We ran r2SCAN meta-GGA on Ca1 Co1 P2 Ru1 [I-4m2, no. 119] and found that its states at the Fermi level is 0.37 per eV per atom. We ran r2SCAN+U shifted to the HSE06 gap on Co1 Cr1 F6 Rb1 [C2/m, no. 12] and found that its refractive index at long wavelengths is 1.50, its electronic permittivity is 2.25, its refractive index at 589 nm is 1.52, its birefringence at long wavelengths is 0.020, its birefringence at 589 nm is 0.021 and its Abbe number is 48. When MnRhSb (F-43m) is measured, the volume is 19.34 Å³/atom (diffraction). When MnRhSb [F-43m] is calculated with r2SCAN meta-GGA, the volume is 18.9 Å³/atom. We ran r2SCAN meta-GGA on Nb1 P1 [I41md, no. 109] and found that its states at the Fermi level per eV per atom of its element (Nb 4d) is 0.093 and its states at the Fermi level per eV per atom of its element (P 3p) is 0.012. We ran r2SCAN meta-GGA on Ag2 Ca2 La1 Sn2 [R-3m, no. 166] and found that its bulk modulus is 45 GPa. We ran r2SCAN meta-GGA on CsBaPO4 [P21/m] and found that its hole mass (along b) is 4.9 m_e and its hole mass (at 4° from [101]) is 20 m_e. We ran r2SCAN shifted to the HSE06 gap on ordered Li2Sn0.5Ge0.5O3 [C2, no. 5] and found that its refractive index at long wavelengths is 1.80, its electronic permittivity is 3.23, its refractive index at 589 nm is 1.82, its birefringence at long wavelengths is 0.043, its birefringence at 589 nm is 0.046 and its Abbe number is 53. We ran r2SCAN shifted to the HSE06 gap on Cu1 O2 Rb1 [Cmcm, no. 63] and found that its refractive index at long wavelengths is 1.84, its electronic permittivity is 3.40, its refractive index at 589 nm is 1.92, its birefringence at long wavelengths is 0.553, its birefringence at 589 nm is 0.669 and its Abbe number is 14.